Q: What does HSE12 give for the (001) facet of Sn4CuAu2 in C2/m, #12 (t_film = 5.9 Å)?
A: The calculated band gap is 0.0 eV.

Q: What does HISS give for the (0001) facet of Al2CoFe4 in R-3m, #166 (t_film = 5.8 Å)?
A: The calculated band gap is 0.0 eV.

Q: What does DFT (PBEsol) give for a (110) film of Sn3AsTe2 (about 12 Å thick (on the ordered crystal's own axes), with Ti for the outermost Sn)?
A: The calculated band gap is 0.0 eV.

Task: estimate the r2SCAN meta-GGA result for CsRhS2 in C2/m.
Answer: calculated band gap 1.3 eV

Experimentally, bulk AgGaS2 (chalcopyrite, I-42d) has a band gap of 2.55 eV.
Task: estimate the HSE06 hybrid DFT result for the (010) facet of silver gallium sulfide (AgGaS2) in Pmn21, #31 (t_film = 15.8 Å).
Answer: calculated band gap 1.0 eV

Task: estimate the WC result for the (100) facet of InPd2BaGe in P4/nmm, #129 (t_film = 9.0 Å).
Answer: calculated band gap 0.0 eV

Task: estimate the DFT-LDA result for the (100) facet of Mn2HfP2 in I4/mmm, #139 (t_film = 5.7 Å).
Answer: calculated band gap 0.0 eV

Q: What does r2SCAN meta-GGA give for the (110) facet of AlAgYCa in F-43m, #216 (t_film = 5.1 Å)?
A: The calculated band gap is 0.0 eV.

Task: estimate the HSE06 hybrid DFT result for NbTa2Se3 in R32, #155.
Answer: calculated band gap 0.0 eV

Task: estimate the SG4 result for the (001) facet of LiPoO2Br in P21/m, #11 (t_film = 7.2 Å).
Answer: calculated band gap 1.8 eV

Q: What does r2SCAN meta-GGA give for the (0001) facet of 1T-NiLi2O2 (t_film = 4.9 Å) (remark: doubtful: two programs disagree under PBEsol)?
A: The calculated band gap is 1.9 eV.

Task: estimate the TM result for In2Sc3Lu3O in Fmm2, #42.
Answer: calculated band gap 0.0 eV

Q: What does TASK give for CuAgO2 in P21/c, #14 (remark: doubtful: the gap is so narrow that the bands may be crossed or inverted)?
A: The calculated band gap is 0.1 eV.

Task: estimate the DFT (PBEsol) result for the (010) surface of CaMg2Cu2 in C2/m (8.1 Å film).
Answer: calculated band gap 0.0 eV

Q: What does HSE06+D3 give for Sb2Bi2Se3Te3 in Cm?
A: The calculated band gap is 0.6 eV.

Q: What does r2SCAN meta-GGA give for the (010) facet of RuNb3 in Cmcm, #63 (t_film = 9.0 Å)?
A: The calculated band gap is 0.0 eV.

Q: What does HSE06@PBE give for ordered Hf0.5Zr0.5GeO4 in P-1, #2?
A: The calculated band gap is 4.4 eV.

Q: What does HISS give for AlHg2Cu5 in Fmmm, #69?
A: The calculated band gap is 0.0 eV.

Task: estimate the HSE06 hybrid DFT result for the (110) facet of NiPdPtMo in P4mm, #99 (t_film = 3.8 Å).
Answer: calculated band gap 0.0 eV

Q: What does HSEsol give for Zn2MgF6 in P-31m, #162?
A: The calculated band gap is 6.7 eV.

Q: What does HSE06 hybrid DFT give for the (001) facet of SnTi2 in I4/mmm, #139 (t_film = 4.5 Å)?
A: The calculated band gap is 0.0 eV.

When RuGe (P213) is measured, the band gap is 0.15 eV (B20 cubic, ceramic, electrical resistivity).
Q: What does LAK give for FeSi-type RuGe?
A: The calculated band gap is 0.3 eV.

Q: What does PBEsol+DMFT give for TiCsTe2 in C2/c, #15?
A: The calculated band gap is 0.0 eV.

Q: What does r2SCAN meta-GGA give for PbScBa6O2 in Fm-3m, #225?
A: The calculated band gap is 0.0 eV.

Task: estimate the DFT-LDA result for the (110) facet of Al4Cu in I4/mmm, #139 (t_film = 4.0 Å).
Answer: calculated band gap 0.0 eV

Task: estimate the DFT-LDA result for the (110) facet of Y5P4S in I4/m, #87 (t_film = 12.5 Å).
Answer: calculated band gap 0.0 eV

Task: estimate the r2SCAN meta-GGA result for NaK3Cs2I6 in Cm, #8.
Answer: calculated band gap 4.3 eV

Q: What does HSE06 hybrid DFT give for the (100) surface of Ag2Cu3 in P4/nmm (11.5 Å film)?
A: The calculated band gap is 0.0 eV.

Q: What does HSE06 hybrid DFT give for the (010) facet of Bi2CaO4 in Fdd2, #43 (t_film = 11.9 Å)?
A: The calculated band gap is 3.0 eV.

Task: estimate the DFT (PBEsol) result for a (100)-oriented film of Cu2SrAs2 (thickness ≈ 11 Å, indices referred to the ordered cell, Ni substituted for the outermost Cu).
Answer: calculated band gap 0.0 eV

Q: What does r²SCAN0 give for ReTcLa2Na4N8 in C2, #5?
A: The calculated band gap is 3.3 eV.

Task: estimate the HSE06 hybrid DFT result for In2Ga3PSb4 in R3m.
Answer: calculated band gap 0.0 eV